DFT results

La3Al2 (Immm)
functional: r2SCAN
min. optical phonon freq. at Γ (imag. as negative): -42.24 cm⁻¹

ZrBaN₂ (P4/nmm), at 16 GPa
functional: BLYP
remark: doubtful
static relative permittivity: 24.3

Pt₂Co₅Mn (I4/mmm)
functional: r2SCAN
net magnetic moment μ: 1.77 μ_B/atom

CsRbLi2S2 (P4mm)
functional: r2SCAN+D3(BJ)-ATM
static relative permittivity: 8.1

Ca₂SrBaSb₂O (I4mm)
functional: HSE06
remark: without LO-TO splitting
top zone-centre optical mode: 306 cm⁻¹

CdGeSeTe (P3m1)
functional: rVV10
mean atomic volume: 31.1 Å³/atom

B3N2P (Imm2)
functional: PBEsol
E_form: -0.63 eV atom⁻¹

AgRuCo (I4mm)
functional: PET-OMat-S (machine-learned potential)
G_VRH: 69.95 GPa
E_Hill: 180.1 GPa
C11: 274.8 GPa
C12: 75.25 GPa
C13: 103.1 GPa
C33: 176.2 GPa

Ru2SiGe3 (P3m1)
functional: HSE06
computed VBM–CBM gap: 0.00 eV

Y₂La₃Si₂O₁₂ (C2/m)
functional: HSEsol
remark: doubtful: the cell and its end members may not have kept one structure
energy of mixing ΔE_mix (reference states: Y₅Si₂O₁₂ and La₅Si₂O₁₂, both in space group C2/m): -0.881 meV per atom

Ag₃NaCl₃Br (P4/mmm)
functional: PBEsol
mean atomic volume: 21.2 Å³/atom

LiNbO3-type MgTiO3 (R3c)
functional: r2SCAN+D3(BJ)
remark: without LO-TO splitting
top zone-centre optical mode: 804 cm⁻¹
measured: MgTiO3 (R-3): highest zone-centre phonon = 714 cm⁻¹ (powder, 293 K, Raman spectroscopy)